First-principles data

CoCu5 [P4/mmm, tetragonal], +2.25% uniaxial strain along [001] by TASK -> net magnetic moment μ 0.32 Bohr magnetons per atom
Hf3Mn2In [Cmmm, orthorhombic], on the lattice of Hf3Ti2In by r2SCAN+rVV10 -> net magnetic moment μ 0.91 Bohr magnetons per atom
BaSr2NiO4 [C2/c, monoclinic] by rev-vdW-DF2 -> net magnetic moment μ 0.25 Bohr magnetons per atom
Rh3NiGa2 [P-3m1, trigonal], +0.75% shear strain between [0001] and [11-20] by hybrid DFT (HSE06) -> net magnetic moment μ 0.31 Bohr magnetons per atom
Mo3Co2Ni [P-6m2, hexagonal] by WC -> net magnetic moment μ 0.14 Bohr magnetons per atom
Fr2MoCuI6 [Fm-3m, cubic], at 0.5 GPa by PBEsol+U (remark: not the ground state) -> net magnetic moment μ 0.30 Bohr magnetons per atom
TiCuCoAl [F-43m, cubic], on the lattice of TiIrCoAl by DFT (PBEsol) -> net magnetic moment μ 0.00 Bohr magnetons per atom
Y2VFeO2Se4 [C2/m, monoclinic] by DFT (PBEsol) -> net magnetic moment μ 0.23 Bohr magnetons per atom
TiNi2Pb [Fm-3m, cubic], on the lattice of TiNi2Sn by DFT (PBEsol) -> net magnetic moment μ 0.00 Bohr magnetons per atom
MgScCo2Ni2 [Imm2] by hybrid DFT (HSE06) -> net magnetic moment μ 0.68 Bohr magnetons per atom
VPt3 [Pm-3m], +2% uniaxial strain along [111] by hybrid DFT (HSE06) (remark: doubtful) -> net magnetic moment μ 0.33 Bohr magnetons per atom [lab value: unstrained VPt3 (Pm-3m): saturation moment per atom = 0.025 μB (4.2 K, high-field magnetization to 150 kOe)]
Co2AlSi [Fm-3m], -0.8% biaxial strain in the (110) plane by vdW-DF2 -> net magnetic moment μ 0.29 Bohr magnetons per atom
TiAs [P-6m2, hexagonal] by DFT-LDA -> net magnetic moment μ 0.32 Bohr magnetons per atom
Co7In [Fm-3m, cubic] by PBEsol+SOC -> net magnetic moment μ 1.33 Bohr magnetons per atom
Fe4Al3 [I4/mmm], +4.5% uniaxial strain along [001] by r2SCAN+SOC -> net magnetic moment μ 1.34 Bohr magnetons per atom
MoPt2Co [P4/mmm, tetragonal] by LDA+SOC -> net magnetic moment μ 0.52 Bohr magnetons per atom
CsOsF6 [R-3, rhombohedral] by hybrid DFT (HSE06) -> net magnetic moment μ 0.38 Bohr magnetons per atom
MnTiF6 [P-1, triclinic] by vdW-DF2 -> net magnetic moment μ 0.00 Bohr magnetons per atom
InCrO2 [R-3m, rhombohedral], +0.5% biaxial strain in the (11-20) plane by DFT (PBEsol) -> net magnetic moment μ 0.71 Bohr magnetons per atom
ZrCo2As2 [I4/mmm] by r2SCAN+rVV10 -> net magnetic moment μ 0.29 Bohr magnetons per atom
VSi5C6 [P3m1, trigonal] by r2SCAN+D3(BJ)-ATM -> net magnetic moment μ 0.08 Bohr magnetons per atom
Hf8CoRhZn2 [I4/mmm] by optB88-vdW -> net magnetic moment μ 0.04 Bohr magnetons per atom
hexagonal close-packed Ni by hybrid DFT (HSE06) (remark: doubtful: the cell isn't fully relaxed) -> net magnetic moment μ 0.86 Bohr magnetons per atom [lab value: Ni (fcc, Fm-3m): saturation moment per atom = 0.604 μB]
Ca2ZrMnO6 [Fm-3m, cubic], on the lattice of Sr2ZrMnO6 by SCAN -> net magnetic moment μ 0.30 Bohr magnetons per atom